Calculated properties

| formula | symmetry | system | functional | remark | result | experiment |
|---|---|---|---|---|---|---|
| AlBCO | - | 2D form | LDA | doubtful | ionization energy 4.7 eV | - |
| 2H delafossite copper indium oxide | - | -3.6% biaxial strain in the (0001) plane | LDA | - | volume per atom 13 A^3/atom | unstrained CuInO2 (R-3m): volume = 13.60 Å³/atom (diffraction) |
| 4H-zinc sulphide | - | - | PBEsol+U | - | average electron effective mass 0.18 mₑ | ZnS (phase not stated): electron mass = 0.28 m_e (at Γ) |
| antifluorite rubidium sulphide | - | -3% biaxial strain in the (001) plane | GW (G0W0 from LDA) | - | calculated minimum vertical band gap 3.986 eV | - |
| monoclinic Mg3Al3InSc2O12 | No. 8 | - | GGA-PBEsol | - | enthalpy of formation -3.0 eV per atom | - |
| rhombohedral Co8WNb2Ta | No. 160 | spins ferromagnetic | GGA-PBE | - | calculated band gap Eg 0.0 eV | - |
| CuAu-ordered Ga2PAs | No. 115 | - | HSE06@PBE | - | calculated band gap Eg 1.8 eV | Ga2PAs (alloy, F-43m): band gap = 2.0 eV (300 K) |
| Na3AuI4 | R-3m | - | GGA-PBEsol | doubtful: it includes the strain energy of another functional's geometry | enthalpy of formation -1.0 eV per atom | - |
| PbGeP2 | R3m | - | LDA | - | calculated band gap Eg 0.0 eV | - |
| hexagonal ReSr3H7 | No. 194 | -3% uniaxial strain along [0001] | HSE06@PBE | - | calculated band gap Eg 1.8 eV | - |
| tetragonal AuCs2F4 | No. 139 | - | GGA-PBEsol | - | lattice parameter along the a axis 4.685 angstrom; c 13.79 angstrom; calculated density 5.911 g/cc; mean NN distance 2.392 angstrom | - |
| monoclinic B2NAs | No. 12 | - | GFN1-xTB (tight binding) | doubtful: the cells may differ in a second way, such as a distortion that only some of them made, so their differences needn't come from the stated change | N(E) within ~0.2 eV of EF 0.102 states/eV per atom | - |